At the DFT-r2SCAN level, SrPd₂As₂ in I4/mmm (+3% biaxial strain in the (001) plane, other dimensions held) shows a strain-induced change in total energy of 19.63 meV per atom and an avg. in-plane stress (+ = tension) of 5.022 GPa.
According to PET-OMAD-S (machine-learned potential), In4Al2P5Sb in Pm has an incompressibility of 64 GPa.
At the DFT-PBEsol level, ZrTi2N3 in P2/m (-1.2% uniaxial strain along [010]) shows a maximum first-shell Ti–neighbour separation r_max of 2.207 Å and a mean ε_trans of 0.310 %.
According to DFT (LDA), Ba₂SrTi₃O₉ in P4mm (-0.8% biaxial strain in the (001) plane) has a volume of 11.9 A^3/atom.
According to MACE-MPA-0 (machine-learned potential), Ta₂WCo₉ in R3m has a lowest zone-center optical phonon frequency (negative if imaginary) of 85.45 cm⁻¹.
At the DFT (LDA) level, Ca₂AuGaO₄ in P4/mmm shows a near-Fermi-level density of states (DOS, window half-width ≈ 0.2 eV) of 0.143 states/eV per atom.
At the RPBE+D3 level, P₄S₃Se₃ in Cm (remark: doubtful) shows a near-Fermi-level density of states (DOS, window half-width ≈ 0.2 eV) of 0.096 states/eV per atom.
According to DFT-PBEsol, Rb2GeF6 in P-3m1 has a calculated bandgap of 5.71 eV.
According to rev-vdW-DF2, Ge₂C₃ in R3m has a volumetric mass density of 5.298 g cm⁻³, a ⟨dNN⟩ of 1.807 Å, a unit-cell parameter a of 2.907 Å, a unit-cell edge length c of 46.57 Å and a mean distance between the Ge site and its first-shell neighbors of 1.917 Å.
At the DFT-PBEsol level, GeZrO₄ in P4̄m2 shows a volume of 10.5 A^3/atom. When GeZrO4 (I41/a) is measured, the volume is 10.41 Å³/atom (diffraction).
At the DFT-PBEsol level, a 2D slab of GaTe (gallium telluride) (+3% biaxial strain in its plane) shows a valence band maximum below the vacuum level of 5.26 eV.
According to HSE06@PBE, InGa₂AlS₆ in R3 has a calculated bandgap of 1.95 eV.
According to PBE+D3(BJ), Hf2ZrSiSe8 in Amm2 has a unit-cell parameter a of 5.224 Å, a b lattice parameter of 7.427 Å, a unit-cell edge length c of 15.29 Å, a volumetric mass density of 6.202 g cm⁻³, a ⟨dNN⟩ of 2.520 Å and a min. Hf–1NN distance of 2.544 Å.
According to revPBE, Al3PAs2 in P3m1 has a ΔHf of -0.55 eV atom⁻¹.
At the MACE-MPA-0 (machine-learned potential) level, Na₃AlCSe in Ima2 shows a volume of 20.4 A^3/atom.
At the MACE-MPA-0 (machine-learned potential) level, Sn₂Ge₇C₃ in P3m1 shows a Hill-averaged shear modulus GH of 15.80 GPa, an E_VRH of 43.22 GPa, an elastic stiffness coefficient c11 of 77.75 GPa, an elastic stiffness coefficient c12 of 38.10 GPa, an elastic stiffness coefficient c13 of 43.37 GPa and an elastic stiffness coefficient c33 of 88.84 GPa.
According to rigid-ion Morse (force field), Sn2GeSiO8 in Cmmm has a lowest zone-center optical phonon frequency (negative if imaginary) of 54.23 cm⁻¹.
At the PET-OMat-S (machine-learned potential) level, double hexagonal close-packed magnesium (started as P63/mmc) shows an elastic stiffness coefficient c44 of 14.58 GPa, a νH of 0.262, a polycrystalline longitudinal elastic wave velocity vl of 5.393 km s⁻¹, a S-wave velocity of the polycrystalline material of 3.063 km s⁻¹ and a Debye temperature from elastic constants of 357.7 K. In experiments on Mg (A3, P63/mmc), the Poisson's ratio is 0.291 (298 K). In experiments on Mg (hexagonal, P63/mmc), the Debye temperature is 318 K. In experiments on Mg (phase not stated), the longitudinal speed of sound is 5.77 km/s (polycrystal, drawn and annealed) and the transverse speed of sound is 3.05 km/s (polycrystal, drawn and annealed).
At the AM05 level, NbTi3C4 in Pmmm (+2.4% biaxial strain in the (001) plane, other dimensions held) (remark: doubtful: the k-mesh, or the interpolation on it, may be too coarse) shows a near-Fermi-level density of states (DOS, window half-width ≈ 0.2 eV) of 0.257 states/eV per atom.
At the DFT-PBEsol level, CaHgAs in P63/mmc shows a volumetric mass density of 7.431 g cm⁻³, a ⟨dNN⟩ of 2.938 Å, a unit-cell parameter a of 4.789 Å, a unit-cell edge length c of 7.102 Å and a mean Hg-site bond distance (CN = 3) of 2.765 Å.
According to PBEsol+D3, Sr₃PbF₈ in Pm3̄m has an electron effective mass of 1.09 m_0.
According to DFT-PBE, CuPt-ordered Ga₂PAs in R3m (on the lattice of Al2PAs) has an orientationally averaged effective hole mass (harmonic average) of 0.120 m_0.
At the DFT-PBEsol level, CrNbCSi in R3m (-2% biaxial strain in the (0001) plane) shows a near-Fermi-level density of states (DOS, window half-width ≈ 0.2 eV) of 0.937 states/eV per atom, a ⟨vF⟩ of 2.651 10⁵ m/s, a strain-induced change in total energy of 9.342 meV per atom and an avg. in-plane stress (+ = tension) of -6.154 GPa.
At the DFT-r2SCAN level, Cd₅Se₂Te₃ in I4̄m2 (remark: without LO-TO splitting) shows a highest phonon wavenumber at q = 0 (without LO–TO splitting) of 180 cm⁻¹.